Simulation summary

Formula  Space group  System  Functional  Remark  Result  expt.
Cu2FeSnS4  Fmm2  -  r²SCAN  -  largest local spin magnetic moment μ_spin 3.103 μ_B  -
HfVTi2O8  Cmm2  -1% biaxial strain in the (100) plane  PBEsol  -  largest local spin magnetic moment μ_spin 0.871 μ_B; ⟨σ∥⟩ (tension positive) -5.945 GPa  -
hexagonal CaMnN₂  P6₃/mmc  spins antiparallel between neighbouring (10-10) planes  LDA  -  largest local spin magnetic moment μ_spin 2.446 μ_B  -
cubic perovskite BaPaO₃  -  -  HSE06  -  largest local spin magnetic moment μ_spin 0.952 μ_B  -
tetragonal CrN  I4/mmm  at p = 10 GPa  PBE  -  largest local spin magnetic moment μ_spin 2.078 μ_B  CrN (orthorhombic, Pnma) at ambient pressure: ordered moment = 2.4 μB (for Cr)
monoclinic Mn₃BPO₇  Cm  -  PBE+U  -  largest local spin magnetic moment μ_spin 4.640 μ_B  -
rhombohedral CrAl₃O₆  R3  at p = 1.5 GPa  PBE  -  largest local spin magnetic moment μ_spin 2.382 μ_B  -
bcc Fe  Im-3m  initial space group Fmmm, No. 69  PBEsol  -  largest local spin magnetic moment μ_spin 2.120 μ_B; energy relative to bcc -0.54 meV/atom  ordered moment = 2.2 μB (bcc, for Fe, 0 K, neutron diffraction)
Li4V3SbO8  C2/m  -  r²SCAN  -  largest local spin magnetic moment μ_spin 1.950 μ_B  -
Li4Cr3NiO8  R-3m  -  PBEsol  not the ground state  largest local spin magnetic moment μ_spin 2.578 μ_B  -
rhombohedral Li₃Fe₃NiO₈  R-3m  -  LDA+U  -  largest local spin magnetic moment μ_spin 4.155 μ_B  -
cubic Sc₂Mn₂₁C₆  Fm-3m  -  PBE  -  largest local spin magnetic moment μ_spin 1.870 μ_B  -
rhombohedral Mn₂ZrTiO₆  R3  -  RPBE  not the ground state  largest local spin magnetic moment μ_spin 4.339 μ_B  -
rhombohedral Li₂Mn₃RhO₈  R-3m  -  r²SCAN  -  largest local spin magnetic moment μ_spin 3.310 μ_B  -
orthorhombic NiTl₂O₄  Pnma  -  r²SCAN  -  largest local spin magnetic moment μ_spin 1.640 μ_B  -
hexagonal Fe₁₁Ni  P-6m2  -  PBEsol  -  largest local spin magnetic moment μ_spin 0.946 μ_B  -
monoclinic MnSe₂O₆  P2₁/c  uniaxially strained by -1.5% along [001]  r²SCAN  -  largest local spin magnetic moment μ_spin 2.817 μ_B; strain energy Es 0.580 meV/atom; uniaxial normal stress (compression negative) -0.740 GPa  -
cubic perovskite LaCrO₃  -  -  r²SCAN  not the ground state  largest local spin magnetic moment μ_spin 2.729 μ_B  LaCrO3 (Pnma): ordered moment = 2.8 μB (powder, for Cr, neutron diffraction)
VPtSSe3  P3m1  +3% shear strain between [1-100] and [0001]  HSE06  -  largest local spin magnetic moment μ_spin 1.629 μ_B  -
monoclinic Cr₂F₅  C2/c  uniaxially strained by -2.25% along [010]  rSCAN  -  largest local spin magnetic moment μ_spin 3.473 μ_B  Cr2F5 (C2/c): ordered moment = 3.59 μB (for Cr, the larger of two sites', assigned to Cr²⁺, at 2 K, by neutron diffraction, on a powder)
CoC₂N₂S₂  -  two-dimensional (2D) nanosheet  PBEsol  -  largest local spin magnetic moment μ_spin 0.790 μ_B  -
orthorhombic VPF  Cmmm  -  HSE06  not the ground state  largest local spin magnetic moment μ_spin 1.845 μ_B  -
TiMo2ReS8  P3m1  +3% biaxial strain in the (0001) plane  WC  -  largest local spin magnetic moment μ_spin 0.001 μ_B  -
monoclinic InVAs₂I₂  Cm  -  LDA  -  largest local spin magnetic moment μ_spin 0.626 μ_B  -
monoclinic CrB₃P  P2₁/c  -  PBE  -  largest local spin magnetic moment μ_spin 0.000 μ_B  -
Li2AgCrF6  P21/c  -  r²SCAN  -  largest local spin magnetic moment μ_spin 2.870 μ_B  -
Ba2CaIrO6  Fm-3m  -  LAK  -  largest local spin magnetic moment μ_spin 1.746 μ_B  -
monoclinic LiMoP₂O₈  P2₁/c  uniaxially strained by -3% along [100]  PBE  -  largest local spin magnetic moment μ_spin 0.852 μ_B; strain energy Es 4.963 meV/atom; uniaxial normal stress (compression negative) -3.884 GPa  -
Cr6Fe6B  Fd-3m  -  PBE  -  largest local spin magnetic moment μ_spin 0.990 μ_B  -
rhombohedral SrFe₂HfO₆  R3  -  mBJ  -  largest local spin magnetic moment μ_spin 4.029 μ_B  -
orthorhombic Cs₂MnS₂  Ibam  -  LDA  -  largest local spin magnetic moment μ_spin 4.051 μ_B  -
Ca3Cr2O6  I4/mmm  -  r²SCAN  -  largest local spin magnetic moment μ_spin 2.790 μ_B  -